{"compound": "tetragonal Hf3GeO8", "space_group": "P-4m2, tetragonal", "system": "using the Hf3ZrO8 cell parameters", "method": "HSE06@PBE", "calculated direct band gap [eV]": 2.176}
{"compound": "tetragonal YAlN2", "space_group": "P4/mmm, tetragonal", "method": "DFT-PBE", "effective mass of electrons [mₑ]": 0.07}
{"compound": "tetragonal BaSnO2", "space_group": "P4mm, tetragonal", "system": "(001) plane strained biaxially by -0.75%", "method": "DFT (r2SCAN)", "calculated direct band gap [eV]": 1.569}
{"compound": "NiAs-type PtSn", "method": "WC", "N(E) within ~0.2 eV of EF [states/eV per atom]": 0.373, "average Fermi velocity [10⁵ m/s]": 9.547}
{"compound": "orthorhombic CoPt2Ni", "space_group": "Pmmm, orthorhombic", "system": "(001) plane strained biaxially by -4.5%", "method": "DFT-PBEsol", "longest Ni–X distance (X = first-shell neighbor) [Å]": 2.793, "perpendicular strain ε⊥ along the (001) normal [%]": 4.638}
{"compound": "Fe4TiGeO8", "space_group": "I-4m2", "method": "DFT (r2SCAN)", "largest atomic spin magnetic moment [μ_B]": 3.620}
{"compound": "MgCdSn2O6", "space_group": "R3", "system": "+5.4% shear strain between [11-20] and [0001]", "method": "DFT-PBE", "⟨dNN⟩ [Å]": 2.086, "shortest Sn nearest-neighbour distance [Å]": 2.060, "longest Sn–X distance (X = first-shell neighbor) [Å]": 2.169}
{"compound": "monoclinic Rb2MoO4", "system": "uniaxially strained by +1.5% along [100]", "method": "PET-OMAD-S (machine-learned potential)", "mean atomic volume [Å3/atom]": 20, "experimental value": "unstrained Rb2MoO4 (C2/m): volume 20.24 Å³/atom (diffraction)"}
{"compound": "rhombohedral HgSiSb2", "space_group": "R3m, rhombohedral", "system": "under 3 GPa pressure", "method": "DFT-PBE", "lattice parameter a [Å]": 4.411, "length of lattice vector c [Å]": 21.57, "mass per unit volume [g cm⁻³]": 6.471, "⟨dNN⟩ [Å]": 2.625, "shortest Sb nearest-neighbour distance [Å]": 2.539, "longest Sb–X distance (X = first-shell neighbor) [Å]": 2.794}
{"compound": "stannite Cu2ZnGeSe4", "space_group": "I-42m, tetragonal", "system": "(001) plane strained biaxially by +1%", "method": "DFT-PBEsol", "mean atomic volume [Å3/atom]": 22, "experimental value": "unstrained Cu2ZnGeSe4 (I-42m): volume 21.73 Å³/atom (diffraction)"}
{"compound": "orthorhombic Eu2Pd2Ge", "space_group": "Fdd2, orthorhombic", "method": "PBE+U", "largest atomic spin magnetic moment [μ_B]": 6.750}
{"compound": "trigonal HfSi7C8", "space_group": "P3m1, trigonal", "method": "AM05", "remark": "doubtful: it includes the strain energy of another functional's geometry", "E_form [eV per atom]": -0.2}
{"compound": "cubic IrSn2", "space_group": "Fm-3m, cubic", "method": "DFT (r2SCAN)", "bulk elastic modulus [GPa]": 131}
{"compound": "monoclinic Ga5AlP6", "space_group": "Cm, monoclinic", "method": "PET-OMat-S (machine-learned potential)", "mean atomic volume [Å3/atom]": 21}
{"compound": "orthorhombic BaF2", "space_group": "Pnma, orthorhombic", "system": "using the PbF2 cell parameters", "method": "DFT-PBEsol", "effective mass of electrons [mₑ]": 0.73}
{"compound": "trigonal SnGe3O8", "space_group": "P3m1, trigonal", "method": "DFT-PBE", "E_form [eV per atom]": -1.4}